DFT results

PET-OMat-S (machine-learned potential) run on HgPbSeTe (R3m, #160) finished: elastic stiffness constant C11 = 35.84 GPa, elastic stiffness constant C12 = 21.42 GPa, elastic stiffness constant C13 = 17.68 GPa, elastic stiffness constant C33 = 32.29 GPa, elastic stiffness constant C44 = -7.09 GPa
HSE run on V3RhGaTe8 (R3m) finished: highest spin magnetic moment among all atomic sites = 1.157 μB
GGA-PBEsol run on D03 Mn3Si, ε = +1% along [111], all other strain components zero (remark: doubtful) finished: density of states within about 0.2 eV of the Fermi energy = 0.958 states/eV per atom, average band velocity magnitude at E_F = 1.798 10⁵ m/s, spin polarization near the Fermi level = 76.25 %, highest spin magnetic moment among all atomic sites = 2.296 μB, MAE (positive for easy axis) = -0.003 meV atom⁻¹, MCA energy density (+ easy axis, − easy plane) = -0.040 MJ/m³; vs experiment: Mn3Si (Fm-3m): ordered moment 1.72 μB (for Mn, the larger of two Mn sites' moments, at a low temperature, by neutron diffraction, on a single crystal)
PET-OMat-S (machine-learned potential) run on SrLaPt2P2 (P-3m1, #164), (0001) biaxial strain, ε = +2% finished: total energy per atom referenced to zero strain = 10.88 meV atom⁻¹, half-trace of the in-plane stress tensor (compression negative) = 3.922 GPa
MACE-MPA-0 (machine-learned potential) run on NbCu7 (Fm-3m, #225) finished: volume = 13.1 Å^3/atom
r²SCAN run on Sr3HfGeO7 (I4mm, #107) finished: CBM effective mass = 0.54 mₑ
HSE run on RuW3Ni2Ag2Al8 (Fmmm) finished: K_0 = 161 GPa
r²SCAN run on GaBPAs (R3m, #160), (0001) biaxial strain, ε = +2.4% (remark: without LO-TO splitting) finished: ω_max(Γ) = 712 cm^-1
r²SCAN run on Pb2CdSnTe4 (Cccm, #66) finished: volume = 32.5 Å^3/atom
TM run on U2RhIn8 (P4/mmm, #123) (remark: not the ground state) finished: net spin moment = 0.48 μB per atom
r²SCAN run on Nb2Pd7 (C2/m, #12) finished: density of states within about 0.2 eV of the Fermi energy = 0.616 states/eV per atom
GGA-PBEsol run on MnAl2GeO6 (R3), on the lattice of MnAl2SnO6 finished: net spin moment = 0.50 μB per atom
GGA-PBEsol run on α-SrSiO3 (C2/c), -1.2% uniaxial strain along [010] finished: total energy per atom referenced to zero strain = 0.619 meV atom⁻¹, tension-positive uniaxial stress = -0.966 GPa
rev-vdW-DF2 run on TiPt2S6 (P-31m, #162) finished: hole conductivity effective mass (directional harmonic mean) = 0.503 mₑ
HSE06+D3 run on Mo3S4Se2 (Cm, #8), +3% biaxial (001) strain at constant perpendicular cell length finished: calculated VBM–CBM gap = 1.27 eV
optB88-vdW run on KB2SbO6 (R-3, #148) finished: volume = 12.8 Å^3/atom; vs experiment: KB2SbO6 (Cc): volume 12.15 Å³/atom (293 K, diffraction)
PBEsol+SOC run on UPdZn4 (F-43m, #216) finished: density of states within about 0.2 eV of the Fermi energy = 1.405 states/eV per atom, highest spin magnetic moment among all atomic sites = 2.076 μB, highest atom-resolved orbital moment m_L in absolute value = 2.704 μB
r²SCAN run on SrLi2InGe (I4mm) finished: density of states within about 0.2 eV of the Fermi energy = 0.439 states/eV per atom
HSE03 run on Y2Si2Se7 (C2/m, #12) finished: calculated VBM–CBM gap = 1.10 eV
GGA-PBEsol run on Hg2SeTe (P-4m2), P-4m2 order with 67% unlike pairs finished: volume = 31.8 Å^3/atom
GGA-PBEsol run on Cs4Sn2Cl4IBr3 (Amm2, #38) finished: hole conductivity effective mass (directional harmonic mean) = 0.202 mₑ, median of the energy distribution of optical transitions = 5.337 eV
r²SCAN run on In8Pb3 (C2/m) (remark: doubtful: the k-mesh, or the interpolation on it, may be too coarse) finished: a = 10.48 Å, cell length b = 4.957 Å, unit-cell parameter c = 12.19 Å, β (conventional cell) = 105.1 °
r²SCAN run on Au4Ge (I4/m, #87), at the lattice parameters of Au4Sn finished: mean nearest-neighbor separation = 2.949 Å, avg. NN distance at the Ge site (12 neighbors) = 2.973 Å
GGA-PBEsol run on LaAsS (Pnma, #62) finished: volume = 23.0 Å^3/atom